When Ca2MgTeO6 [P21/c] is calculated with DFT (PBEsol), the calculated least direct gap is 3.47 eV.
When TeO3 [P321] is calculated with HSE06 hybrid DFT, the calculated least direct gap is 2.21 eV and the calculated band gap with spin-orbit coupling is 2.19 eV. Experimentally, TeO3 (VF3-type rhombohedral (phase I, beta-TeO3), R-3c) has a band gap of 3.25 eV (powder).
We ran HSE06 hybrid DFT on HgTe [P3221] and found that its calculated least direct gap is 1.19 eV and its calculated band gap with spin-orbit coupling is 0.90 eV. In the lab, HgTe (F-43m) shows a band gap of 0.0 eV (300 K) and a band gap of 0 eV (a semimetal, at an unstated temperature).
When MgNb2O4 [Pbcm] is calculated with DFT (PBEsol), the calculated least direct gap is 1.69 eV.
When monoclinic ordered In0.8Ga0.2N [P21] is calculated with HSE06 hybrid DFT, the calculated least direct gap is 1.05 eV and the calculated band gap with spin-orbit coupling is 1.05 eV. Measurements on In0.8Ga0.2N (alloy, P63mc) find a band gap of 0.98 eV (film, 10 K, photoluminescence).